{"formula": "Zr2PdNi3In2", "sg": "P-4m2", "xc": "HSE06", "computed band gap [eV]": 0.0}
{"formula": "Sb4MnSe8", "sg": "R-3m", "xc": "HSE06", "remark": "doubtful: the run may have ended in a false, metastable or unconverged electronic or spin state", "magnetic moment per atom [μB per atom]": 0.3}
{"formula": "CoAgAu5", "sg": "R3m", "xc": "SevenNet-0 (machine-learned potential)", "ΔH_f [eV per atom]": 0.1}
{"formula": "NbO2 (niobium dioxide)", "sg": "C2/m", "xc": "r²SCAN", "N(E) within ~0.4 eV of E_F [states/eV per atom]": 0.266, "modulus of rigidity (Hill average) [GPa]": 59.40, "polycrystalline Young's modulus (Hill) [GPa]": 160.8, "energy per atom referenced to the I41/a structure [meV atom⁻¹]": 43.73, "Poisson's ratio (Voigt–Reuss–Hill average)": 0.353, "longitudinal sound velocity v_l (polycrystalline) [km/s]": 7.159, "observed": "NbO2 (tetragonal, I41/a): shear modulus 97.7 GPa (298 K, Hill average from single-crystal constants, ultrasonic pulse), Poisson's ratio 0.319 (296 K, Hill average from single-crystal constants, ultrasonic pulse), longitudinal speed of sound 7.877 km/s (298 K, Hill average from single-crystal constants, ultrasonic pulse)"}
{"formula": "AuCu2Li", "sg": "I-4m2", "case": "+1.6% isotropic strain within the (110) plane", "xc": "HSE06", "N(E) within ~0.2 eV of E_F [states/eV per atom]": 0.217, "average Fermi velocity [10⁵ m/s]": 12.01}
{"formula": "half-Heusler ErNiSb", "sg": "F-43m", "case": "+1% isotropic strain within the (110) plane", "xc": "r²SCAN", "magnetic moment per atom [μB per atom]": 1.0}
{"formula": "VHf2Pt2S10", "sg": "P-3m1", "xc": "MACE-MPA-0+D3(BJ) (machine-learned potential)", "volume [Å³/atom]": 19}
{"formula": "Mo3Au", "sg": "Pm-3n", "xc": "HSE06", "volume [Å³/atom]": 16}
{"formula": "Sr2CaBi2", "sg": "Cmc21", "xc": "SevenNet-0 (machine-learned potential)", "modulus of rigidity (Hill average) [GPa]": 8.34, "polycrystalline Young's modulus (Hill) [GPa]": 22.31, "Poisson's ratio (Voigt–Reuss–Hill average)": 0.337, "longitudinal sound velocity v_l (polycrystalline) [km/s]": 2.484, "transverse acoustic velocity v_T in polycrystalline form [km/s]": 1.232, "Debye temperature Θ_D from the average sound velocity [K]": 122.2}
{"formula": "HfCrAl6", "sg": "P4/mmm", "xc": "PBEsol", "unit-cell parameter a [Å]": 3.846, "cell parameter along the c axis [Å]": 8.406, "mass density [g/cm^3]": 5.240, "average nearest-neighbour interatomic distance [Å]": 2.720}
{"formula": "Co4Al3Si", "sg": "P4/mmm", "case": "at 10 GPa", "xc": "r²SCAN", "N(E) within ~0.2 eV of E_F [states/eV per atom]": 0.289, "near-E_F spin polarization [%]": 58.51, "largest atomic spin magnetic moment [Bohr magnetons]": 0.694, "orbital contribution to the magnetic moment of the most magnetic element [Bohr magnetons]": 0.007}
{"formula": "Sr6SnO8", "sg": "Fm-3m", "xc": "SevenNet-0 (machine-learned potential)", "modulus of rigidity (Hill average) [GPa]": 48.75, "polycrystalline Young's modulus (Hill) [GPa]": 122.9, "elastic constant C11 [GPa]": 153.8, "elastic constant C12 [GPa]": 51.21, "elastic constant C44 [GPa]": 47.12, "Poisson's ratio (Voigt–Reuss–Hill average)": 0.260}
{"formula": "B2 yttrium arsenide", "xc": "PET-OMat-S (machine-learned potential)", "ΔH_f [eV per atom]": -1.1, "observed": "YAs (Fm-3m): formation enthalpy -324 kJ/mol (298 K, thermochemical tables)"}
{"formula": "Ta7V", "sg": "R-3m", "xc": "revTPSS", "N(E) within ~0.2 eV of E_F [states/eV per atom]": 1.420}
{"formula": "LiLuNiPb", "sg": "F-43m", "case": "+1.5% biaxial strain in the (001) plane, other dimensions held", "xc": "LDA", "remark": "doubtful: the gap is so narrow that the bands may be inverted", "electron effective mass m* [m_e]": 0.63}
{"formula": "coesite (silica)", "sg": "C2/c", "case": "[001] axis strained uniaxially by -0.8%", "xc": "HSE06", "remark": "doubtful: a label or description may not fit the structure that was computed", "computed direct band gap [eV]": 7.868, "observed": "unstrained SiO2 (P42/mnm): optical gap 8.75 eV (single crystal, 290 K, optical absorption threshold)"}